DFT results

r²SCAN gives a sheet of GeSSe (remark: doubtful) an electron affinity of 5.9 eV.
GLLB-SC predicts that H4SnN2F2 [C2/m] (remark: doubtful) has a hole mass (harmonic mean over directions) of 1.151 m_e.
GGA-PBEsol predicts that NbMnB$_4$ [#47] (-3% uniaxial strain parallel to [010]) has a magnetic moment of 0.0 μB per atom.
As measured, unstrained SiO2 (amorphous) has an electronic permittivity of 2.15 (high-frequency dielectric constant). GGA-PBEsol predicts that silica [#141] ((100)-plane biaxial strain: +4.5%, cell clamped out of plane) has a lowest optical phonon at the zone centre (negative if imaginary) of 274.0 cm⁻¹ and a mean electronic relative permittivity of 3.371.
LDA (VWN) predicts that La2RuAlO6 [R-3] (-1.5% uniaxial strain along [0001]) has a density of states within about 0.2 eV of the Fermi level of 0.473 states/eV per atom, a spin polarisation near the Fermi level of -76.76 % and a largest spin moment on one atom of 0.599 μB.
r²SCAN gives SrBaHfTiO$_6$ [#123] a density of 6.834 g/cm³, a mean distance to the nearest neighbour of 2.162 Å, a lattice constant a of 4.062 Å, a lattice constant c of 16.12 Å and a mean distance from the Ti site to its 6 nearest neighbours of 2.002 Å.
GGA-PBE gives InGaN$_2$ [#156] (shear strain of +1.5% between the [11$\bar{2}$0] and [1$\bar{1}$00] directions) an energy relative to the unstrained cell of 0.678 meV/atom and a shear stress of 1.043 GPa.
rSCAN predicts that MnSe [P63/mmc] has a largest spin moment on one atom of 4.084 μB.
rVV10 gives palladium disulfide [#61] (at the lattice parameters of PdSe$_2$) a mean distance to the nearest neighbour of 2.287 Å and a mean distance from the S site to its 4 nearest neighbours of 2.548 Å.
In the lab, unstrained ZnTe (cubic, F-43m) shows a static permittivity of 10.4 (300 K). GGA-PBE predicts that ZnTe [F-43m] (-1.5% biaxial strain in the (001) plane, other dimensions held) (remark: doubtful) has a static dielectric constant of 11.
PET-MAD-S 1.6 (machine-learned potential) predicts that Ir$_4$ZnAlB$_4$ [#12] (remark: doubtful: it relaxed to a cell whose proportions differ from the given one's by over 8%) has a volume of 11 Å³ per atom.
GGA-PBEsol gives W$_2$CrO$_9$ [#164] (at the lattice parameters of W$_2$MoO$_9$) a density of states within about 0.4 eV of the Fermi level of 0.434 states/eV per atom.
Experiment gives unstrained MgO (rocksalt, Fm-3m) a band gap of 7.67 eV (direct). LDA gives magnesium oxide [#225] (-2.4% uniaxial strain parallel to [111]) a calculated band gap of 5.0 eV.
GLLB-SC gives InGaO3 [R3c] (-3% biaxial strain in the (0001) plane) (remark: doubtful) a hole mass (harmonic mean over directions) of 2.134 m_e.
GGA-PBE gives W6ZnSiSe6 [P-6] a lattice constant a of 8.298 Å, a lattice constant c of 4.600 Å, a density of 10.11 g/cm³ and a mean distance to the nearest neighbour of 2.677 Å.
PET-MAD-S 1.6 (machine-learned potential) predicts that Ge$_2$SbGaTe$_5$ [#156] (remark: doubtful: it includes the strain energy of another functional's geometry) has a formation energy of -0.1 eV per atom.
GGA-PBE gives CsCl-type OsZr a formation energy of -0.5 eV per atom.
HSE06@PBE gives an ultrathin sheet of SnGeS$_2$ (uniaxially strained in-plane by +1.5%, normal to a shortest lattice vector) a calculated band gap of 1.4 eV.
Experimentally, NaOH (P21/m) has a volume of 10.98 Å³/atom (diffraction). GGA-PBEsol predicts that monoclinic NaOH [P21/m] has a volume of 10 Å³ per atom.
PET-OMat-S (machine-learned potential) gives Hf$_3$Ti$_3$N$_4$ [#155] (under 16 GPa) a volume of 12 Å³ per atom.
GGA-PBEsol gives Ge$_4$Sn [#119] a density of states within about 0.2 eV of the Fermi level of 0.059 states/eV per atom.
GGA-PBEsol predicts that BaSr$_2$Ti$_3$O$_9$ [#164] (remark: without LO-TO splitting) has a highest zone-center phonon of 796 cm⁻¹.
GGA-PBEsol predicts that γ-magnesium hydride has a calculated band gap of 3.4 eV.
GGA-PBEsol gives PtNi$_3$Ge$_4$ [#6] (-0.5% equibiaxial strain in (100)) a density of states within about 0.2 eV of the Fermi level of 0.348 states/eV per atom.
GGA-PBEsol predicts that HfVO$_4$ [#65] has a calculated band gap of 0.0 eV.
GGA-PBEsol predicts that TiNbAl$_6$ [#123] has a density of states at the Fermi level of 0.279 states/eV per atom.
r²SCAN gives Zr$_3$GeO$_8$ [#71] (uniaxially strained by +2% along [010], zero transverse strain) a calculated band gap of 2.5 eV.
GGA-PBEsol predicts that corundum-type indium oxide ((0001)-plane biaxial strain: +2%, cell clamped out of plane) (remark: doubtful) has an energy relative to the unstrained cell of 12.71 meV/atom.
WC gives CeSn$_3$ [#221] a density of states within about 0.2 eV of the Fermi level of 1.329 states/eV per atom.
revPBE gives VPd3Ni2SiGe2 [Pm] (-1.2% biaxial strain in the (001) plane) a density of states within about 0.2 eV of the Fermi level of 0.612 states/eV per atom, a spin polarisation near the Fermi level of -14.38 % and a largest spin moment on one atom of 1.275 μB.
PET-OMat-S (machine-learned potential) predicts that Zr2TaCo2Si3 [Cmc21] (+1.6% biaxial strain in the (001) plane) has a volume of 15 Å³ per atom.
GGA-PBEsol gives Ti$_5$NbC$_3$N$_3$ [#156] (remark: doubtful: it includes the strain energy of another functional's geometry) a formation energy of -1.4 eV per atom.